First-principles data

formula	space group	system	method	remark	result	experiment
Zn2C3	C2/m	-	r2SCAN+SOC	-	hole eff. mass (directional harmonic avg.) 0.509 m_0	-
Au4H4SeS3	Cm	-	rev-vdW-DF2	-	CBM effective mass 0.43 m_0	-
Ag3MnS4	I-42m	-	DFT (r2SCAN)	-	DOS near EF (about ±0.4 eV) 0.411 states/eV per atom; spin polarization P close to the Fermi level 60.43 %; VRH shear modulus G 8.92 GPa; modulus of elasticity (Hill average) 25.55 GPa; elastic stiffness constant C11 76.20 GPa; elastic stiffness constant C12 60.65 GPa	-
GaCo4Fe3	P4/mmm	-	DFT (r2SCAN)	-	total magnetic moment per atom 1.87 μB per atom	-
Hg2Zn2SeS3	P1	lattice fixed to that of Zn2Cd2SeS3	DFT (PBEsol)	without LO-TO splitting	highest phonon wavenumber at q = 0 (without LO–TO splitting) 329 1/cm	-
HgZnPd10	C2/m	-	DFT (PBEsol)	-	minimum optical phonon frequency ω_min at the Γ point (imaginary modes negative) 85.55 1/cm	-
Sn2Si3	Imm2	at 1.5 GPa	GFN1-xTB (tight binding)	-	volume per atom 25.5 Å3/atom	-
SrHOBr	P63mc	-	SevenNet-0 (machine-learned potential)	-	ΔEf -2.10 eV per atom	-
ZnAu	I41/amd	-	WC	-	DOS near EF (about ±0.2 eV) 0.174 states/eV per atom; mean Fermi velocity ⟨vF⟩ 12.52 10⁵ m/s	-
Ga2SSe2	Imm2	-	PET-OMAD-S (machine-learned potential)	-	ΔEf -0.60 eV per atom	-
HgGeCl6	R-3	-	optB88-vdW	without LO-TO splitting	highest phonon wavenumber at q = 0 (without LO–TO splitting) 283 1/cm	-
RbZnP	P63/mmc	-	r2SCANh	-	calculated lowest direct band-gap energy E_dir 1.595 eV	-
TlRbGe2Cl6	R3	-	DFT (LDA)	-	volume per atom 25.8 Å3/atom	-
SnRbSb	R3m	-	PBEsol+D3(BJ)	-	CBM effective mass 0.27 m_0	-
Ga3Cu2	P-3m1	-	hybrid DFT (HSE06)	-	DOS near EF (about ±0.2 eV) 0.335 states/eV per atom	-
Zn3RhGa2	Immm	-	r2SCAN+rVV10	-	volume per atom 15.7 Å3/atom	-
InAlAu4Sc6	I4/mmm	-	DFT (PBEsol)	-	ΔEf -0.71 eV per atom	-
BeHgGeS4	I-4	-	SevenNet-0 (machine-learned potential)	-	elastic stiffness constant C44 27.20 GPa; polycrystalline Poisson's ratio ν (Hill average) 0.295; longitudinal acoustic velocity (polycrystalline average) 3.870 km s⁻¹; transverse sound velocity vt of the polycrystalline aggregate 2.086 km s⁻¹; Debye temperature (elastic) 248.8 K	-
Co3YB2	P6/mmm	-	DFT (r2SCAN)	-	volume per atom 10.7 Å3/atom	volume 11.01 Å³/atom (diffraction)
Ag2NaKC4N4	P2/m	-	GAM	-	calculated energy gap 3.33 eV	-
GaAl5P6	P-4m2	-	SCAN+rVV10	-	volume per atom 20.3 Å3/atom	-
Pd4Au	C2/m	-	EAM (force field)	-	K0 185 GPa	-
In2Ba	Imma	-	DFT (PBEsol)	-	volume per atom 31.1 Å3/atom	-
VOCl	C2/m	-	TM	-	total magnetic moment per atom 0.67 μB per atom	-